| Crystal | Symmetry | Case | observed | Method | Result |
|---|---|---|---|---|---|
| RbK2InCl4 | P2/m | - | - | r2SCAN | lowest optical phonon at the zone centre (negative if imaginary) 23.63 cm⁻¹; mean electronic relative permittivity 2.731; long-wavelength refractive index (mean over directions) 1.653 |
| zirconium molybdate (ZrMo2O8) | C2/m, #12 | +3.38% shear, axes [100] and [010] | - | PET-OMat-S+D3(BJ) (machine-learned potential) | lowest optical phonon at the zone centre (negative if imaginary) 68.06 cm⁻¹ |
| SNF | P-421c | at 1 GPa | - | PET-MAD-S 1.6+D3(BJ) (machine-learned potential) | lowest optical phonon at the zone centre (negative if imaginary) 59.54 cm⁻¹ |
| Lu3LaN2Se2F2 | Cm, #8 | ε_biax = -1% in the (010) plane | - | PBEsol | lowest optical phonon at the zone centre (negative if imaginary) 64.95 cm⁻¹; mean electronic relative permittivity 6.379; long-wavelength refractive index (mean over directions) 2.526 |
| magnesium selenide (MgSe) | R3m, #160 | uniaxially strained by -1.6% along [1-100] | - | PBEsol | lowest optical phonon at the zone centre (negative if imaginary) 45.65 cm⁻¹; mean lattice thermal conductivity at 300 K 13.02 W/(m K); lattice thermal conductivity across the c axis at 300 K 13.43 W/(m K); lattice thermal conductivity along the c axis at 300 K 12.20 W/(m K); mean lattice thermal conductivity at 300 K with a single isotope of each element 13.83 W/(m K) |
| In4BSb5 | Imm2 | -0.5% biaxial strain in the (001) plane | - | r2SCAN | lowest optical phonon at the zone centre (negative if imaginary) 35.33 cm⁻¹ |
| magnesium aluminum oxide (MgAl2O4) | Cmcm, #63 | - | MgAl2O4 (Fd-3m): thermal conductivity = 23 W/(m K) (single crystal, 303 K, digitized by NIST from a figure with several data sets) | r2SCAN | lowest optical phonon at the zone centre (negative if imaginary) 117.7 cm⁻¹; mean lattice thermal conductivity at 300 K 15.39 W/(m K); mean lattice thermal conductivity at 300 K with a single isotope of each element 15.57 W/(m K) |
| Cd4SnS5 | I4/mmm | - | - | PET-OMat-S (machine-learned potential) | lowest optical phonon at the zone centre (negative if imaginary) 38.68 cm⁻¹ |